crystal; symmetry; system; functional; remark; result; experiment
ZrTiN2; P-6m2; (11-20) surface, 6.1 Å film; PET-OMat-S (machine-learned potential); -; surface energy 2.02 J/m²; -
MoSe2; P21/m; sheet, 1 layer; SevenNet-0+D3(BJ) (machine-learned potential); doubtful; formation energy -0.62 eV per atom; -
fluorite-type PbF2; -; -; PBE; -; volume 17.7 Å³ per atom; volume 18.02 Å³/atom (diffraction)
NiPdGe2; Pmn2_1, no. 31; -; PET-OMat-S (machine-learned potential); -; bulk modulus 122 GPa; -
SrCaO2; P-6m2; (11-20) surface, 3.4 Å film; HSE06+D3(BJ); -; ionization energy 2.45 eV; -
Cd2SSe; P3m1; P substituting for Se, 1 in 9; HSE06; doubtful; net spin moment of the cell 1 μB; -
Cu5Ni2; C2/m, no. 12; (100)-oriented surface, 12.3-Å-thick slab; r2SCAN; -; work function 4.59 eV; -
4H-SiC; P6_3mc, no. 186; neutral oxygen interstitial, -0.75% biaxial strain in the (0001) plane, 32-atom supercell; LDA; -; "calculated widest gap near the Fermi level 1.634 eV; calculated gap between filled and empty levels 1.634 eV"; undoped SiC (4H, P63mc): band gap 3.2 eV (scanning tunnelling spectroscopy)
CdLi2SiGe2; R3m, no. 160; zinc dopant on a lithium site (site 2 of 2), substitution level 1/8; TPSS; doubtful: it includes the strain energy of another functional's geometry; substitution energy 1.10 eV; -
AlSc2YN4; P1, no. 1; -; PBEsol; -; "density 4.715 g/cm³; mean distance to the nearest neighbour 2.120 Å; lattice constant a 5.521 Å; lattice constant b 6.375 Å; lattice constant c 6.407 Å; mean distance from Sc to its 6 nearest neighbours 2.253 Å"; -
vacancy-ordered double perovskite PbCs2Cl6; Fm-3m, no. 225; -; PBEsol; -; calculated band gap 1.38 eV; -
Ge11Si; P3m1, no. 156; -; PET-OMAD-S (machine-learned potential); -; "shear modulus (Hill average) 40.59 GPa; Young's modulus (Hill average) 101.1 GPa; elastic constant C11 126.6 GPa; elastic constant C12 39.95 GPa; elastic constant C13 32.35 GPa; elastic constant C33 134.0 GPa"; -